YInN2 (Cm), +3.6% biaxial strain in the (010) plane; GGA-PBEsol; largest Y–ligand distance in the first coordination shell: 2.540 Å; strain component in the direction normal to (010): -1.897 %
FeAs (P63/mmc), started as P63/mmc; AM05 (remark: doubtful: it includes the strain energy of another functional's geometry); formation energy from the elements: -0.1 eV/atom [observed: FeAs (westerveldite, Pnma): formation enthalpy -43.51 kJ/mol (298.15 K)]
La3AgSiS7 (P63, hexagonal), -0.75% strain applied along the [0001] axis; PET-OMat-S (machine-learned potential); strain energy E_s: 0.309 meV per atom; σ_uniaxial (tensile > 0): -0.586 GPa
HfZr2WI12 (R-3m); PET-MAD-S 1.6 (machine-learned potential) (remark: without LO-TO splitting); highest-frequency Γ mode without LO–TO splitting: 201 1/cm
Ge5Si (Imm2, orthorhombic), -0.75% isotropic strain within the (001) plane; HSE06@PBE; calculated lowest direct band-gap energy E_dir: 1.266 eV
RuIrCo2 (C2/m, monoclinic), +1.6% strain applied along the [010] axis; PET-OMat-S (machine-learned potential); mean atomic volume: 13 Å³ per atom
W3GeSi5 (Cm, monoclinic), +1.5% strain applied along the [010] axis; r²SCAN (remark: doubtful); mean density of states in a window of roughly ±0.2 eV centred on E_F: 0.077 states/eV per atom
CoTaSi2 (Pmmm, orthorhombic); PET-OMat-S (machine-learned potential); formation energy from the elements: -0.2 eV/atom
CuAu-type In0.5Ga0.5P; r2SCANh; calculated bandgap: 2.0 eV [observed: In0.5Ga0.5P (alloy, F-43m): band gap 1.9 eV (298 K, direct, random alloy (disordered Ga/In))]
Sc3In2N5 (R-3m), +1.6% biaxial strain in the (0001) plane, other dimensions held; GGA-PBEsol; mean distance to the closest neighbouring atom: 2.286 Å; d_min(In–first shell): 2.329 Å; largest In–ligand distance in the first coordination shell: 2.332 Å
LaAg2 (Imma, orthorhombic); r²SCAN; mass density: 8.064 g/cm³; mean distance to the closest neighbouring atom: 2.948 Å; a: 4.841 Å; length of lattice vector b: 7.332 Å; length of lattice vector c: 8.229 Å; mean bond length between the Ag site and its 4 nearest neighbours: 2.859 Å
fcc Ir; PET-MAD-S 1.6 (machine-learned potential); mean atomic volume: 14 Å³ per atom [observed: volume 14.15 Å³/atom (diffraction)]
ordered InAs0.5Sb0.5 (P3m1, trigonal); PBE+D3; formation energy from the elements: -0.2 eV/atom
WMoO6 (P4mm), at 4.5 GPa; SevenNet-0 (machine-learned potential); lowest optical-branch frequency at the BZ center (negative for an imaginary mode): -91.26 1/cm
Sr2GaTaO6 (I4/m), -1% biaxial strain in the (001) plane; HSE06@PBE; calculated lowest direct band-gap energy E_dir: 5.962 eV
Hf2MoN3 (P-3m1, trigonal), +1.2% isotropic strain within the (0001) plane; GGA-PBE; mean density of states in a window of roughly ±0.2 eV centred on E_F: 0.492 states/eV per atom; mean in-plane stress (negative in compression): 3.832 GPa